Computed values

We ran MS2 on a (111) film of Co (about 8 Å thick, with Rh for the outermost Co) and found that its work function is 5.2 eV. When the GaAl5As6(100) surface (C2/m, No. 12) (6.7 Å film) is calculated with GGA-PBE, the work function is 4.5 eV. We ran GGA-PBEsol on the brookite TiO2(010) surface (Pbca, No. 61) (9.2 Å film) and found that its mean distance to the nearest neighbour is 1.846 Å, its distance between the film's outermost nuclei is 8.808 Å and its shortest distance between two atoms is 1.783 Å. When a neutral Ti-site vacancy (V_Ti) (site 2 of 2) in ordered Zr0.25Ti0.75O2 (Cmmm, No. 65) (24-atom cell) is calculated with r²SCAN+D3(BJ), the calculated widest gap near the Fermi level is 1.692 eV and the calculated gap between filled and empty levels is 0.000 eV. When Ag substituting for Cu in CuS (P42/mmc) (1 in 16) is calculated with SevenNet-0 (machine-learned potential), the substitution energy is 0.3 eV. We ran GGA-PBEsol on the ordered Mg0.5Cd0.5S0.5Se0.5(11-20) surface (P3m1, No. 156) (16.7 Å film) and found that its calculated smallest direct gap is 1.978 eV. When ordered Cd0.25Mg0.5Zn0.25Te (Pm, No. 6) is calculated with rev-vdW-DF2, the electron effective mass is 0.13 electron masses. When the CdPbSeTe(11-20) surface (P3m1, No. 156) (11.6 Å film) is calculated with GGA-PBEsol, the calculated band gap is 1.1 eV. We ran PW91 on the (110) surface of SrCaOsH6 (F-43m) (7.8 Å film) (remark: doubtful: it includes the strain energy of another functional's geometry) and found that its surface energy is 0.8 J/m². We ran GGA-PBEsol on BaAl2 (Fd-3m) and found that its density of states within about 0.4 eV of the Fermi level is 0.494 states/eV per atom. When the zincblende GaBi(110) surface (6.7 Å film) is calculated with GGA-PBEsol, the work function is 4.2 eV. We ran GGA-PBEsol on LiRhF6 (R-3, No. 148) (remark: doubtful: a missing or small moment may come from starting with too little spin, or none) and found that its density of states within about 0.4 eV of the Fermi level is 0.897 states/eV per atom and its largest spin moment on one atom is 0.000 μB. We ran r²SCAN on the ordered Na2Zn0.5Cd0.5S2(001) surface (I222, No. 23) (21.8 Å film) and found that its surface energy is 0.3 J/m². We ran r²SCAN on Zn substituting for Ga in GaAs (P-3m1) (1 in 18) (remark: doubtful: it includes the strain energy of another functional's geometry) and found that its substitution energy is 0.2 eV. We ran r²SCAN on the CuZnSTe(11-20) surface (R3m, No. 160) (5.7 Å film) and found that its calculated band gap is 0.0 eV. We ran PET-MAD-S 1.6 (machine-learned potential) on Hf2Zr2AuCu (C2/m, No. 12) and found that its shear modulus (Hill average) is 43.78 GPa and its Young's modulus (Hill average) is 115.5 GPa. We ran LAK on a sheet of CdPSe3 (R-3, No. 148) (2 layers) and found that its ionization energy is 6.1 eV. When the ordered Si0.5Ge0.5(001) surface (C2/c, No. 15) (8.3 Å film, hydrogen-capped) is calculated with HSE06@PBE, the calculated band gap is 2.1 eV. When Si0.5Ge0.5 (alloy, amorphous) is measured, the optical gap is 1.45 eV (film, hydrogenated a-Si,Ge:H, about 50 at.% Ge, glow discharge, Tauc plot). When Cd substituting for In in Ag3In2Sn (P4/mmm) (1 in 8) is calculated with GGA-PBEsol, the density of states within about 0.4 eV of the Fermi level is 0.340 states/eV per atom. We ran MS2 on a neutral Ar interstitial defect (Ar_i) in t-LaNbO4 (24-atom cell) and found that its calculated widest gap near the Fermi level is 3.693 eV and its calculated gap between filled and empty levels is 3.693 eV. As measured, undoped LaNbO4 (monoclinic fergusonite, C2/c) has a band gap of 4.35 eV (powder, UV-vis diffuse reflectance). When an O dopant on a P site (O_P) in ZrRuP (Pnma, No. 62) (12.5% O) is calculated with GGA-PBEsol, the lattice constant a is 6.455 Å, the lattice constant b is 3.798 Å, the lattice constant c is 7.249 Å, the mean distance from the doped site to its 9 nearest neighbours is 2.614 Å and the change in volume per atom is -1.028 %. When the (11-20) surface of TaNbN (P3m1) (7.7 Å film) is calculated with AM05, the work function is 3.0 eV. When a sheet of ordered H2Cd0.5Zn0.5O2 (P2/m, No. 10) (1 layer) is calculated with LDA, the electron affinity is 2.1 eV. When HfWO4 (P4/mmm, No. 123) is calculated with GGA-PBE, the density of states within about 0.4 eV of the Fermi level is 0.618 states/eV per atom. When a Re dopant on a Mo site (Re_Mo) (site 2 of 2) in WMo2Te6 (P3m1, No. 156) (1 in 8) is calculated with rev-vdW-DF2, the lattice constant a is 3.539 Å, the mean distance from the doped site to its 6 nearest neighbours is 2.702 Å and the change in volume per atom is -0.104 %. We ran GGA-PBE on ordered Ga0.5Al0.5P (P-4m2, No. 115) and found that its volume is 21 Å³ per atom. We ran SevenNet-l3i5 (machine-learned potential) on rocksalt TiN and found that its bulk modulus is 290 GPa. Experiment gives TiN (Fm-3m) a bulk modulus of 292 GPa. We ran GGA-PBEsol on a Se dopant on a F site (Se_F) in H4PF (P6_3mc, No. 186) (1 in 6) (remark: doubtful) and found that its largest spin moment on one atom is 0.093 μB. We ran LDA on a sheet of BiVC2 (P63mc) (1 layer) and found that its calculated smallest direct gap is 1.374 eV. When the Pd2InSb(100) surface (Pmn2_1, No. 31) (7.9 Å film) is calculated with GGA-PBEsol, the surface energy is 1.1 J/m². When ScAlBr5Cl (P1, No. 1) is calculated with GGA-PBE, the density is 3.849 g/cm³, the mean distance to the nearest neighbour is 2.495 Å, the lattice constant a is 6.535 Å, the lattice constant b is 6.539 Å, the lattice constant c is 6.954 Å and the mean distance from Cl to its 2 nearest neighbours is 2.457 Å. When the α-ThSi2-type LaSi2(100) surface (8.5 Å film) is calculated with r²SCAN+SOC (remark: doubtful: it includes the strain energy of another functional's geometry), the surface energy is 1.1 J/m².